Q: What does HSE06 give for Sc<sub>2</sub>LiNaS<sub>4</sub> (space group P3m1) (1:1 superlattice)?
A: The calculated VBM–CBM gap is 2.51 eV.

Q: What does MACE-MPA-0 (machine-learned potential) give for Ba2Zn4Si3Ge (space group Amm2)?
A: The E<sub>form</sub> is -0.32 eV atom⁻¹.

Q: What does WC give for AlScTe<sub>3</sub> (space group Pmm2) (2:2 superlattice)?
A: The effective mass of electrons is 2.20 mₑ.

Q: What does PBEsol give for Co<sub>2</sub>ZrLaSi<sub>2</sub> (space group P-3m1)?
A: The cell volume per atom is 17.2 Å^3/atom.

Q: What does PBEsol give for Pd<sub>3</sub>Ni<sub>3</sub>V<sub>2</sub> (space group Pmmn) (2:2 superlattice)?
A: The E<sub>form</sub> is -0.24 eV atom⁻¹.

Q: What does r2SCAN0 give for wurtzite InAs (space group P6<sub>3</sub>mc)?
A: The calculated VBM–CBM gap is 1.40 eV.
In the lab, InAs (wurtzite, P63mc) shows a band gap of 0.48 eV (nanostructure, 10 K, polarized photocurrent spectroscopy).

Task: estimate the HSE12s+SOC result for Sr<sub>4</sub>GeSi<sub>3</sub> (space group Pmm2).
Answer: density of states within about 0.4 eV of the Fermi energy 0.306 states/eV per atom

Q: What does r²SCAN give for Ag4InGa (space group Amm2) (1 + 1 superlattice)?
A: The density of states within about 0.4 eV of the Fermi energy is 0.267 states/eV per atom.

Q: What does PET-OMat-S (machine-learned potential) give for Ba4Hg3Ga (space group Pmm2)?
A: The E<sub>form</sub> is -0.43 eV atom⁻¹.

Q: What does rSCAN give for BaPdRuSi2 (space group I-4m2)?
A: The density of states within about 0.4 eV of the Fermi energy is 0.331 states/eV per atom.

Q: What does PBEsol give for CdZnSb<sub>2</sub>P<sub>2</sub> (space group Pm) (2:2 superlattice)?
A: The density of states within about 0.4 eV of the Fermi energy is 0.345 states/eV per atom.

Task: estimate the MACE-MPA-0+D3(BJ) (machine-learned potential) result for ZrPbO<sub>3</sub> (space group Amm2).
Answer: E<sub>form</sub> -2.64 eV atom⁻¹

Task: estimate the LAK result for TiCu2 (space group P6/mmm).
Answer: density of states within about 0.4 eV of the Fermi energy 0.642 states/eV per atom

Task: estimate the HSE06 result for GaAl<sub>2</sub>WHf<sub>2</sub> (space group C2/m).
Answer: cell volume per atom 17.3 Å^3/atom

Q: What does r²SCAN give for Li4AgAuSb2 (space group P-4m2) (1 + 1 superlattice)?
A: The crystal density is 6.725 g/cm^3, the mean NN distance is 2.820 angstrom, the lattice constant a is 4.655 angstrom, the unit-cell parameter c is 6.565 angstrom, the average bond length from Au to its 8 closest atoms is 2.823 angstrom and the average bond length from Ag to its 8 closest atoms is 2.874 angstrom.

Q: What does PBEsol give for Au<sub>3</sub>Cu<sub>3</sub>Pt<sub>2</sub> (space group P2/c) (2:2 superlattice)?
A: The cell volume per atom is 14.5 Å^3/atom.

Task: estimate the LDA result for wurtzite ZnO (space group P63mc).
Answer: cell volume per atom 11.5 Å^3/atom
Experiment gives it a volume of 11.90 Å³/atom (298 K, diffraction).

Task: estimate the r²SCAN result for K6OSe2 (space group P-3m1).
Answer: lattice constant a 7.343 angstrom, unit-cell parameter c 5.520 angstrom, crystal density 2.632 g/cm^3, mean NN distance 2.749 angstrom and average bond length from Se to its 12 closest atoms 3.544 angstrom

Task: estimate the r²SCAN result for MoPt2-type Pt<sub>2</sub>V (space group Immm).
Answer: Θ<sub>D</sub> (elastic) 367.4 K

Task: estimate the PBEsol result for PtNiPd<sub>2</sub>Si<sub>2</sub> (space group P-4m2) (1:1 superlattice).
Answer: density of states within about 0.4 eV of the Fermi energy 0.208 states/eV per atom

Task: estimate the HSE06 result for BaSr3In4As4 (space group I4mm).
Answer: E<sub>form</sub> -0.80 eV atom⁻¹

Task: estimate the optB88-vdW result for LiPdCu6 (space group P4/mmm) (1 + 1 superlattice).
Answer: density of states within about 0.4 eV of the Fermi energy 0.273 states/eV per atom

Q: What does PBEsol+SOC give for a 2D sheet of PbAt<sub>2</sub> (two stacked monolayers, same orientation, astatine above deeper-lying astatine)?
A: The E<sub>vac</sub> − E<sub>CBM</sub> is 4.35 eV.

Task: estimate the HSE06 result for BeMgCa<sub>2</sub>Sb<sub>2</sub>H<sub>2</sub> (space group P3m1) (2:2 superlattice).
Answer: cell volume per atom 19.8 Å^3/atom